Calculated properties

Q: What does r2SCAN+D3(BJ) give for Mo3S2SeTe3 in Cm (at 6 GPa)?
A: The frequency of the lowest Γ-point optical mode (negative values denote imaginary frequencies) is 85.49 1/cm.

Task: estimate the r2SCAN+rVV10 result for Cr2Mn in Cmcm.
Answer: density of electronic states g(E) within roughly 0.2 eV on either side of the Fermi level 1.072 states/eV per atom

Task: estimate the HSE06 result for TiPt6Pd in P4/mmm.
Answer: frequency of the lowest Γ-point optical mode (negative values denote imaginary frequencies) 87.14 1/cm

Q: What does PBEsol give for Ta3Mo3Pt2 in R32?
A: The formation energy per atom is -0.32 eV/atom.

Q: What does MACE-MPA-0 (machine-learned potential) give for CrS in P63/mmc (remark: not the ground state; without LO-TO splitting)?
A: The ω_max(Γ) is 226 1/cm.

Q: What does r2SCAN give for Ba2AgGa in R3m?
A: The average volume per atom is 42.1 Å³/atom.

Q: What does r2SCAN give for Cu2ZnSiS2Se2 in Fmm2 (at 6 GPa)?
A: The frequency of the lowest Γ-point optical mode (negative values denote imaginary frequencies) is 65.43 1/cm.

Q: What does HSE06 give for MgPtCuTl in F-43m?
A: The frequency of the lowest Γ-point optical mode (negative values denote imaginary frequencies) is 74.95 1/cm.

Q: What does PBEsol give for InGa2AlO6 in R-3 (at 5 GPa) (remark: without LO-TO splitting)?
A: The ω_max(Γ) is 702 1/cm.

Task: estimate the mBEEF result for corundum vanadium sesquioxide in R-3c (under biaxial strain of +1% in the (11-20) plane).
Answer: net magnetization 0.80 μB/atom

Task: estimate the PBEsol result for NbCu4 in I4/m.
Answer: frequency of the lowest Γ-point optical mode (negative values denote imaginary frequencies) 133.3 1/cm

Task: estimate the TASK result for t-zirconia.
Answer: calculated bandgap energy 5.22 eV
When ZrO2 (P42/nmc) is measured, the band gap is 5.8 eV (tetragonal).

Q: What does r2SCAN give for zinc-blende boron arsenide?
A: The calculated direct band gap is 3.437 eV.
In the lab, it shows a smallest direct gap of 4.12 eV (zinc blende, 300 K, spectroscopic ellipsometry).

Q: What does PET-OMAD-S (machine-learned potential) give for WMoCuPt in Pmmm?
A: The bulk modulus is 256 GPa.

Task: estimate the r2SCAN result for Mg6SSe2Te3 in Pm (under biaxial strain of +1.2% in the (100) plane).
Answer: first-shell S bond distance (max.) 2.545 angstrom and strain component in the direction normal to (100) -1.196 %

Q: What does AM05 give for MnAgZnIn in P4mm (-2.25% uniaxial strain along [110], other dimensions held)?
A: The net magnetization is 0.72 μB/atom.